K2NiF4-type strontium orthostannate [I4/mmm, #139], 4 GPa
functional: PET-OMat-S (machine-learned potential)
average volume per atom: 14.9 Å³ per atom

CuVOTe [P4/nmm, #129]
functional: MACE-MPA-0 (machine-learned potential)
average volume per atom: 17.0 Å³ per atom

Ag3VO4 (silver orthovanadate) [P-1, #2], +1% isotropic strain within the (001) plane
functional: PBEsol
remark: doubtful: it relaxed to a cell whose proportions differ from the given one's by over 8%
average volume per atom: 14.1 Å³ per atom
experiment: unstrained Ag3VO4 (C2/c): volume 14.58 Å³/atom (100 K, diffraction)

MoSeS (molybdenum sulfide selenide) [C2/m, #12], +1% isotropic strain within the (100) plane
functional: r2SCAN+D3(BJ)
average volume per atom: 19.5 Å³ per atom

SnO2 (stannic oxide) [Fd-3m, #227]
functional: rigid-ion Morse (force field)
average volume per atom: 29.0 Å³ per atom
experiment: SnO2 (P42/mnm): volume 11.92 Å³/atom (diffraction)

ordered Ta0.25Nb0.75N [P-6m2, #187], +0.75% isotropic strain within the (0001) plane
functional: PET-OMAD-S (machine-learned potential)
average volume per atom: 10.8 Å³ per atom

SnGe2O6 [C222, #21]
functional: PBE
average volume per atom: 18.8 Å³ per atom

Nb4AlC3 MAX phase
functional: PBE
average volume per atom: 13.0 Å³ per atom

MnCoPt3Pd3 [P-4m2, #115]
functional: PET-OMat-S (machine-learned potential)
average volume per atom: 14.8 Å³ per atom

SnPtSSe3 [Pm]
functional: LDA
average volume per atom: 21.2 Å³ per atom

SrC2N2S2 [C2/c, #15], -2% isotropic strain within the (001) plane
functional: PBEsol
average volume per atom: 18.1 Å³ per atom
experiment: unstrained SrC2N2S2 (C2/c): volume 19.12 Å³/atom (diffraction)

FeCoB [Amm2], +1.5% uniaxial strain along [100]
functional: PBE
average volume per atom: 8.9 Å³ per atom